Calculated properties

NbTi2B4 (Imm2)
functional: DFT (r2SCAN)
V/N: 9.9 A^3/atom

CaC2 (calcium carbide) (I4/mmm)
functional: DFT (r2SCAN)
V/N: 15.9 A^3/atom
experiment: CaC2 (P-1): volume = 16.32 Å³/atom (diffraction)

zinc-blende BePo (F-43m)
functional: DFT (r2SCAN)
V/N: 25.3 A^3/atom

ZnLiNaTe2 (I-4m2)
functional: r2SCAN+rVV10
V/N: 26.1 A^3/atom

Fe5ZrSi3 (P63/m), spin-restricted
functional: DFT (r2SCAN)
V/N: 12.1 A^3/atom

ZnCu2SiTeSe3 (P1)
functional: DFT (r2SCAN)
V/N: 22.4 A^3/atom

InRhPr (P-62m)
functional: DFT (r2SCAN)
V/N: 22.7 A^3/atom

Sn2Zn2As3P (C2)
functional: DFT (r2SCAN)
V/N: 24.6 A^3/atom

RuInO4 (P2/c)
functional: DFT (r2SCAN)
V/N: 11.6 A^3/atom

Ni2Co3 (R-3m)
functional: DFT (r2SCAN)
V/N: 10.7 A^3/atom

CoMn5 (Cmmm)
functional: DFT (r2SCAN)
V/N: 13.6 A^3/atom

Fe2Sr2O5 (Fmmm)
functional: r2SCAN+U
V/N: 13.7 A^3/atom
experiment: Fe2Sr2O5 (Ima2): volume = 13.57 Å³/atom (diffraction)

Al3Pd2Ti (P-3m1)
functional: DFT (r2SCAN)
V/N: 15.0 A^3/atom

NbCu3O4 (I-42m)
functional: DFT (r2SCAN)
V/N: 12.3 A^3/atom

CdAgTlTe3 (Cm)
functional: r2SCAN+rVV10
V/N: 34.7 A^3/atom

Ga3Ti2Hf3 (P63/mcm)
functional: DFT (r2SCAN)
V/N: 18.1 A^3/atom